When Ir2FeBa3O9 in P63/mmc is calculated with DFT-HSE06, the calculated electronic band gap is 0.00 eV.

We ran DFT-HSE06 on RhAl2Br8 in C2/m and found that its calculated electronic band gap is 2.39 eV.

We ran DFT-r2SCAN on La5Ge3Se in P63/mcm and found that its calculated electronic band gap is 0.00 eV.

We ran DFT-HSE06 on PuSc2MnO8 in Cmmm and found that its calculated electronic band gap is 1.73 eV.

When CoYF5 in C2/c is calculated with DFT-HSE06, the calculated electronic band gap is 5.13 eV.

When InAgCuSc in F-43m is calculated with DFT-r2SCAN, the calculated electronic band gap is 0.00 eV.

We ran DFT-HSE06 on Mg2Te3O8 in C2/c and found that its calculated electronic band gap is 4.77 eV.

When CrW in Pm-3m is calculated with DFT-r2SCAN, the calculated electronic band gap is 0.00 eV.

We ran DFT-HSE06 on Tl2PbIn2Br6 in C2/m and found that its calculated electronic band gap is 2.49 eV.

Experiment gives CrTaO4 (alloy, P42/mnm) a band gap of 2.82 eV (UV-vis diffuse reflectance). When chromium tantalate in P2/c is calculated with DFT-HSE06, the calculated electronic band gap is 3.96 eV.

We ran DFT-HSE06 on TlPuO in P4/nmm and found that its calculated electronic band gap is 0.00 eV.

When Li2Ag2Cl5 in Ima2 is calculated with DFT-r2SCAN, the calculated electronic band gap is 0.00 eV.

When Ga2Cu4MnTi in P4/mmm is calculated with DFT-r2SCAN, the calculated electronic band gap is 0.00 eV.

We ran DFT-HSE06 on Os3CaBa2O12 in C2 and found that its calculated electronic band gap is 1.37 eV.

When RuCa6O8 in Fm-3m is calculated with DFT-r2SCAN, the calculated electronic band gap is 0.49 eV.

We ran DFT-HSE06 on CdCoKH6 in P312 and found that its calculated electronic band gap is 3.43 eV.